Calculated properties

According to PBEsol+SOC, Ge6SiC (P3m1) has a theoretical band gap of 0.0 eV. At the PET-OMat-S (machine-learned potential) level, Li2NaRbSe2 (P4mm, tetragonal) shows an enthalpy of formation of -1.2 eV atom⁻¹. When SnAlAgSe4 (tetragonal) is measured, the band gap is 1.85 eV. At the DSH level, SnAlAgSe4 (I-4, tetragonal) shows a theoretical band gap of 2.5 eV. According to r2SCAN, AlZn2YSi (Imm2, orthorhombic) has a theoretical density of 5.203 g/cm³, a ⟨dNN⟩ of 2.545 angstrom, a lattice parameter a of 4.046 angstrom, a lattice parameter b of 4.058 angstrom, a length of lattice vector c of 10.68 angstrom and a ⟨d⟩ from the Y site to its 16 NNs of 3.224 angstrom. According to PBEsol, AlRhRu (Cmcm, orthorhombic) has a softest optical mode frequency at q = 0 (negative if unstable) of -87.27 1/cm. According to optB88-vdW, RuMoSi (I4mm, tetragonal) has an enthalpy of formation of -0.3 eV atom⁻¹. As measured, CsBr (Pm-3m) has a band gap of 7.3 eV. According to MS2, CsBr (P63/mmc, hexagonal) has a theoretical band gap of 4.7 eV. Experimentally, Zr2Se (Pnnm) has a volume of 19.91 Å³/atom (diffraction). According to LDA, Zr2Se (P63/mmc) has a cell volume per atom of 21 Å3/atom. At the r2SCAN level, PtV4 (R-3m, rhombohedral) shows a cell volume per atom of 13 Å3/atom. According to HSE06+D3, Se2S (C2) (+1% biaxial strain in the (010) plane, other dimensions held) (remark: without LO-TO splitting) has a highest Γ-point phonon frequency of 369 1/cm. At the HISS level, Ag2Y2Se3S (Cm, monoclinic) (at 8 GPa) shows a theoretical band gap of 2.7 eV. According to vdW-DF2, Zn2LiNaRb2Se4 (C222, orthorhombic) has a cell volume per atom of 28 Å3/atom. At the HSE06 level, SrBa2Sb2AsP3 (Cm, monoclinic) shows an enthalpy of formation of -0.7 eV atom⁻¹. At the PET-OMat-S (machine-learned potential) level, BaSrAgBi (F-43m) (at 2 GPa) shows a cell volume per atom of 34 Å3/atom. According to HSE06, Mg7CaO8 (P3m1, trigonal) has a theoretical band gap of 4.9 eV. At the N12 level, RbCaH2F (P4/mmm) (+1.6% uniaxial strain along [100], other dimensions held) shows a strain-induced change in total energy of 0.392 meV/atom and a uniaxial stress (tension positive) of 0.819 GPa. According to MN15-L, Al2PdIr2FeTi2 (P-4m2, tetragonal) (-2% biaxial strain in the (001) plane) has an electronic density of states near the Fermi level (within about 0.2 eV) of 0.433 states/eV per atom, a spin polarisation near the Fermi level of 4.70 % and a largest single-site spin moment (m_max) of 2.355 μB. According to HSE06, Ga3Al2N4As (Cm) (remark: doubtful) has a theoretical band gap of 0.4 eV. According to r2SCAN+rVV10+SOC, Pb3Ca2BaS6 (C2/m, monoclinic) has a cell volume per atom of 26 Å3/atom. At the PET-OMat-S (machine-learned potential) level, InLiCs2Cl6 (P-3m1, trigonal) (-0.75% uniaxial strain along [1-100]) shows a strain-induced change in total energy of 0.109 meV/atom and a uniaxial stress (tension positive) of -0.154 GPa. At the PBEsol level, ZrTiHf2N4 (P2/m, monoclinic) shows a cell volume per atom of 11 Å3/atom. At the r2SCAN+D3(BJ) level, ZnIr2V (P4/mmm, tetragonal) (at 8 GPa) shows an electronic density of states near the Fermi level (within about 0.2 eV) of 0.698 states/eV per atom and a mean Fermi velocity ⟨vF⟩ of 5.239 10⁵ m/s. At the HSE06 level, Al2ZnPdEu (Fmm2, orthorhombic) shows a cell volume per atom of 20 Å3/atom. At the PBEsol level, AgCu2 (Fd-3m, cubic) (remark: doubtful: the average over energy may be far from the value at the Fermi level itself, and can even change the other way) shows an electronic density of states near the Fermi level (within about 0.2 eV) of 0.325 states/eV per atom. According to PET-MAD-S 1.6 (machine-learned potential), HgAg4 (Immm, orthorhombic) has a K0 of 82 GPa. At the r2SCANh level, Ga5In3P2As6 (R3m, rhombohedral) shows a theoretical band gap of 0.8 eV. According to PBEsol, CdPb4S3Se2 (I4mm, tetragonal) has an enthalpy of formation of -0.5 eV atom⁻¹. According to r2SCAN, LuAsS2 (Cm, monoclinic) has a K0 of 29 GPa. At the HSE06 level, AuAgSe4 (P2/c) shows a theoretical band gap of 0.6 eV. According to r2SCAN, ZnMg4S5 (R-3m, rhombohedral) has an enthalpy of formation of -1.5 eV atom⁻¹. According to GW (G0W0 from HSE06), MgWS4 (C2/c) has a theoretical band gap of 1.7 eV. At the r2SCAN level, InNaCs2Br4 (P2/m, monoclinic) shows a theoretical density of 3.797 g/cm³, a ⟨dNN⟩ of 3.273 angstrom, a lattice parameter a of 8.357 angstrom, a lattice parameter b of 4.785 angstrom, a length of lattice vector c of 8.362 angstrom and a β angle of the conventional unit cell of 108.9 degrees.